Compound & Symmetry & System & lab value & Method & Computed electronic band gap [eV] \\
\hline
BeGeSb2 & P3m1 & - & - & PBE & 0.00 \\
NbTaCu₆Te₈ & P4̄2m & - & - & MS2 & 1.04 \\
GaZn₂CuSe₄ & R3m & +2% biaxial strain in the (0001) plane, other dimensions held & - & PBEsol & 0.00 \\
Ni₂Co₃Si₁₀ & C2/m & - & - & r²SCAN+rVV10 & 0.00 \\
Bi2InGaO6 & P-6m2 & at 1.5 GPa & - & WC & 1.29 \\
SiGe & Pmma & at 3 GPa & Si0.5Ge0.5 (alloy, amorphous): optical gap = 1.45 eV (film, hydrogenated a-Si,Ge:H, about 50 at.% Ge, glow discharge, Tauc plot) & HSE06 & 0.87 \\
GaInAs₂ & P3m1 & - & Ga0.5In0.5As (alloy): band gap = 0.8 eV (polycrystal, 100 K, direct, n = 5e16 to 2.5e18 cm-3, photoconductivity) & RPBE & 0.00 \\
Cs2AgBiIBr5 & I4mm & at 6 GPa & - & PBE & 0.84 \\
CdCl₂ (cadmium chloride) & R3̄m & - & band gap = 6.4 eV (single crystal, near-normal-incidence reflectance) & RPBE+D3 & 3.54 \\
SnF₂ (stannous fluoride) & P4₁2₁2 & -1% biaxial strain in the (110) plane & - & r2SCAN & 3.63 \\
W₃Mo & Fm3̄m & on the lattice of TaW3 & - & LDA & 0.00 \\
CuCsSe₂ & Cmcm & - & - & LDA & 0.47 \\
ZnSiN₂ (zinc silicon nitride) & R3m & -1.2% biaxial strain in the (0001) plane & - & PBE0@PBE & 3.00 \\
Ca3SnI8 & P3m1 & -0.5% biaxial strain in the (0001) plane & - & LDA & 2.04 \\
TiMoS4 & P-6m2 & - & - & PBEsol & 0.00 \\
ZrTiO₄ (zirconium titanate) & R3̄m & - & ZrTiO4 (alloy, Pbcn): band gap = 3.65 eV (diffuse reflectance at room temperature) & LDA & 1.53 \\
MnLiAs & P4/nmm & - & - & LDA & 0.00 \\
InGa2Al2P5 & Imm2 & -1.2% biaxial strain in the (010) plane & - & vdW-DF-cx & 1.37 \\
PtSnZrSe₆ & R3 & -1.6% biaxial strain in the (0001) plane & - & HSE06@PBE & 1.28 \\
VW2TaO8 & Cmm2 & - & - & PBEsol & 0.00 \\
trirutile VTa₂O₆ & - & no spin & - & BLYP & 0.00 \\
gamma-Li3AsO4 & Pnma & +0.75% biaxial strain in the (001) plane & - & PBE & 4.12 \\
Cd3Be3SSe5 & P3m1 & -4.5% biaxial strain in the (0001) plane, other dimensions held & - & HSE06@PBE & 1.45 \\
BN & F-43m & +3% uniaxial strain along [111], other dimensions held & unstrained BN (zincblende, F-43m): band gap = 6.2 eV (298 K) & HSE06 & 5.84 \\